Calculated properties

| formula | space group | case | functional | remark | result | measured |
|---|---|---|---|---|---|---|
| Fe3Ir | P4/mmm | Pt substituting for Ir, 1 in 8 | r2SCAN+rVV10 | - | near-Fermi-level density of states (DOS, window half-width ≈ 0.4 eV) 0.443 states/eV per atom; near-E_F spin polarization -35.01 %; total magnetization of the cell 76.46 μB; largest local magnetic moment (spin contribution) 3.102 μB | - |
| Sr2RuGa | R3m | - | SOGGA11 | - | near-Fermi-level density of states (DOS, window half-width ≈ 0.4 eV) 0.692 states/eV per atom | - |
| Ag₃Ni₃TeO₈ | C2/m, #12 | neutral antisite Ni on the Ag sublattice (site 1 of 2), 30-atom cell | r2SCAN meta-GGA | - | near-Fermi-level density of states (DOS, window half-width ≈ 0.4 eV) 0.183 states/eV per atom; total magnetization of the cell 13 μB; largest local magnetic moment (spin contribution) 1.677 μB | - |
| TiNi₄ | I4/m, #87 | - | optB88-vdW | - | near-Fermi-level density of states (DOS, window half-width ≈ 0.4 eV) 1.257 states/eV per atom | - |
| Ca₂Cu₃Ge | P6₃/mmc, #194 | - | DFT (PBEsol) | - | near-Fermi-level density of states (DOS, window half-width ≈ 0.4 eV) 0.406 states/eV per atom | - |
| AuAg3 | I4/mmm | Cu substituting for Au, 1 in 8 | DFT (PBEsol) | - | near-Fermi-level density of states (DOS, window half-width ≈ 0.4 eV) 0.269 states/eV per atom | - |
| Ta2Sn3S2Se8 | P3m1 | Br substituting for S (next to 3 Ta), 1 in 6 | r2SCAN+SOC | - | near-Fermi-level density of states (DOS, window half-width ≈ 0.4 eV) 0.287 states/eV per atom | - |
| Y₃Zn₂Ga | C2/m, #12 | - | r2SCAN meta-GGA | - | near-Fermi-level density of states (DOS, window half-width ≈ 0.4 eV) 0.666 states/eV per atom; G_H 39.85 GPa; Young's modulus E in the Hill approximation 99.90 GPa; Poisson's ratio (Voigt–Reuss–Hill average) 0.253; longitudinal wave speed c_L in a polycrystal 4.603 km/s; speed of sound (shear waves, polycrystal) 2.645 km/s | - |
| Y₆As₂Sb₃Bi | P1̄, #2 | Se replacing Sb (site 2 of 2), 1 in 12 | DFT (PBEsol) | - | near-Fermi-level density of states (DOS, window half-width ≈ 0.4 eV) 0.174 states/eV per atom | - |
| cubic Laves phase YbIr₂ | - | - | r2SCAN meta-GGA | doubtful: two programs disagree under PBEsol | near-Fermi-level density of states (DOS, window half-width ≈ 0.4 eV) 0.804 states/eV per atom | - |
| Sr2Ir3AgSn4 | P-4m2 | neutral Ir-on-Sn antisite (site 2 of 3), 30-atom cell | rev-vdW-DF2 | - | near-Fermi-level density of states (DOS, window half-width ≈ 0.4 eV) 0.661 states/eV per atom | - |
| TiRuIrSn | I4̄m2, #119 | neutral antisite Ru on the Sn sublattice, 32-atom cell | r2SCAN meta-GGA | - | near-Fermi-level density of states (DOS, window half-width ≈ 0.4 eV) 0.349 states/eV per atom | - |
| CaYO₄ | Cm, #8 | P replacing O (site 2 of 4), 25% P | DFT (PBEsol) | - | near-Fermi-level density of states (DOS, window half-width ≈ 0.4 eV) 0.316 states/eV per atom | - |
| Ti₄AuSbN₂ | P6̄m2, #187 | Sn replacing Sb, 1 in 4 | DFT-LDA | - | near-Fermi-level density of states (DOS, window half-width ≈ 0.4 eV) 0.726 states/eV per atom | - |
| Cu₂HgSnSeTe₃ | Cm, #8 | - | DFT (PBEsol) | - | near-Fermi-level density of states (DOS, window half-width ≈ 0.4 eV) 0.155 states/eV per atom | - |
| Ti₃NiS₆ | P3̄1c, #163 | Zr replacing Ti (site 2 of 2), 1 in 12 | HSE06 hybrid DFT | - | near-Fermi-level density of states (DOS, window half-width ≈ 0.4 eV) 0.288 states/eV per atom | - |
| CaMg₄Pd₂ | P4₂/mnm, #136 | Cd replacing Mg, 1 in 16 | DFT (PBEsol) | - | near-Fermi-level density of states (DOS, window half-width ≈ 0.4 eV) 0.425 states/eV per atom | - |
| Ta6SnAu | Pm-3 | - | optB88-vdW | - | near-Fermi-level density of states (DOS, window half-width ≈ 0.4 eV) 1.203 states/eV per atom | - |
| cubic Laves phase PuPt₂ | - | Al replacing Pt, 1 in 16 | PBEsol+SOC | - | near-Fermi-level density of states (DOS, window half-width ≈ 0.4 eV) 1.849 states/eV per atom; total magnetization of the cell 38.84 μB; largest local magnetic moment (spin contribution) 4.789 μB; max. abs. orbital moment on a single atom 2.630 μB | - |
| cubic spinel CuRh₂O₄ | - | - | AM05 | - | near-Fermi-level density of states (DOS, window half-width ≈ 0.4 eV) 0.934 states/eV per atom; near-E_F spin polarization -11.14 %; largest local magnetic moment (spin contribution) 0.153 μB | CuRh2O4 (I41/amd): ordered moment 0.56 μB (for Cu, reduced by quantum fluctuations, at 4 K, by neutron diffraction, on a powder) |
| MgLa₂Cu₃Zn₄ | P4̄m2, #115 | neutral missing Zn atom (site 2 of 3), 40-atom cell | r2SCAN meta-GGA | - | near-Fermi-level density of states (DOS, window half-width ≈ 0.4 eV) 0.676 states/eV per atom | - |
| VMo₂TaS₈ | Pmm2, #25 | neutral missing Mo atom (site 1 of 2), 24-atom cell | DFT (PBEsol) | - | near-Fermi-level density of states (DOS, window half-width ≈ 0.4 eV) 0.526 states/eV per atom; total magnetization of the cell 0.000 μB; largest local magnetic moment (spin contribution) 0.000 μB | - |
| ZrTiTa₂Si₈ | Amm2, #38 | neutral missing Ta atom, 36-atom cell | DFT (PBEsol) | doubtful: it relaxed to a cell whose proportions differ from the given one's by over 8% | near-Fermi-level density of states (DOS, window half-width ≈ 0.4 eV) 0.326 states/eV per atom | - |
| Ni₂GaSi | P4/mmm, #123 | Co replacing Ni, 1 in 16 | SOGGA | - | near-Fermi-level density of states (DOS, window half-width ≈ 0.4 eV) 0.301 states/eV per atom | - |